Computed values

- theta-CuGa2: PBE+D3(BJ) calculated band gap 0.00 eV
- zinc-blende copper monochloride, (110)-plane biaxial strain: +0.75%: HSE06 calculated band gap 2.32 eV [expt.: unstrained CuCl (F-43m): band gap 3.4 eV]
- lithium manganese dioxide (LiMnO2) (P2/c), +3% shear deformation between [001] and [010]: PBE (remark: doubtful: the k-points may have missed a band edge, or a crossing of bands) calculated band gap 1.28 eV
- brookite (titanium(IV) oxide), (010)-plane biaxial strain: -0.8%: GFN1-xTB (tight binding) calculated band gap 2.05 eV [expt.: unstrained TiO2 (brookite, Pbca): band gap 3.2 eV (direct)]
- hafnium tin sulfide HfSnS4 (P3m1): r²SCAN+rVV10 calculated band gap 1.48 eV
- MgZn3O4 (P3m1): PBEsol calculated band gap 1.05 eV [expt.: MgZn3O4 (alloy, P63mc): band gap 3.83 eV (film, optical absorption)]
- cubic lead hafnium oxide: HSE06 calculated band gap 3.53 eV [expt.: PbHfO3 (perovskite, Pbam): band gap 3.4 eV (optical measurement)]
- potassium lanthanum titanium oxide KLaTi2O6 (Pmm2), lattice fixed to that of KLaHf2O6: PBEsol calculated band gap 2.18 eV
- Li3CuB4C4 (P2/m), +3% uniaxial strain along [001]: PBE calculated band gap 0.21 eV
- indium gallium nitride InGa5N6 (R3), (11-20)-plane biaxial strain: +0.8%: rev-vdW-DF2 calculated band gap 0.99 eV
- ordered LiTa0.5Nb0.5O3 (R-3): mBJ calculated band gap 3.79 eV
- calcite LuBO3 (R-3c): HSE06@PBE calculated band gap 6.87 eV
- ordered WGe0.5Si0.5O4 (C2/m): PBE calculated band gap 0.00 eV
- corundum-type gallium sesquioxide, (11-20)-plane biaxial strain: -1%: AM05 calculated band gap 2.32 eV [expt.: unstrained Ga2O3 (α, corundum, R-3c): band gap 5.1 eV]
- Zn4S3Se (Pm): PBE0 calculated band gap 3.52 eV
- double perovskite MgBa2TeO6: HSE06 calculated band gap 3.53 eV
- Mg2HgS2Se (Cm): HSE06@PBE calculated band gap 2.66 eV
- ordered Sn0.5Ge0.5Sb2Se4 (Cm), +1.5% uniaxial strain parallel to [100]: r2SCAN calculated band gap 0.21 eV
- Ba4FeNiO8 (Pc), +2.25% biaxial strain in the (001) plane: PBEsol (remark: doubtful: the gap is so narrow that the bands may be crossed or inverted) calculated band gap 0.07 eV
- zinc(II) fluoride (ZnF2) (P4_2/mnm), lattice fixed to that of NiF2: HSE03 calculated band gap 5.86 eV [expt.: unstrained ZnF2 (P42/mnm): band gap 7.0 eV]
- tetragonal CsAuI3 (I4/mmm), (100)-plane biaxial strain: -2.4%: HSE06@PBE calculated band gap 1.02 eV [expt.: unstrained CsAuI3 (I4/mmm): band gap 1.31 eV]
- ordered KCl0.5Br0.5 (R-3m), (0001)-plane biaxial strain: -0.5%: HSE06@PBE calculated band gap 5.71 eV
- Ca2LaCP (P4mm), (001)-plane biaxial strain: -1.5%: PBEsol calculated band gap 0.00 eV
- Rb3Ge3Br2ClI6 (Cm), +0.75% biaxial strain in the (001) plane: PBE calculated band gap 0.36 eV
- Zn2SiMoO7 (Cm): PBE calculated band gap 2.34 eV
- ZrPtNi2Si4 (Pm): TPSS calculated band gap 0.00 eV
- potassium mercury antimonide KHgSb (P6_3/mmc): HSE06 calculated band gap 0.00 eV [expt.: band gap 0.2 eV (roughly, an indirect gap, at 10 K, by angle-resolved photoemission, on a single crystal)]
- PbSnSeTe (R3m), (0001)-plane biaxial strain: -2.4%: PBE calculated band gap 0.15 eV
- bromine(III) fluoride (BrF3) (Cmc2_1), +3% uniaxial strain parallel to [001]: HSE06@PBE calculated band gap 3.97 eV
- ordered Sn0.5Si0.5Se2 (C2), (010)-plane biaxial strain: -1.5%: HSE06@PBE calculated band gap 1.73 eV
- bismuth orthoniobate (BiNbO4) (P-4m2): PBEsol calculated band gap 0.56 eV [expt.: BiNbO4 (phase not stated): band gap 2.6 eV]
- Sr2Hg2CTe (P-6), P = 1.5 GPa: PBE calculated band gap 0.00 eV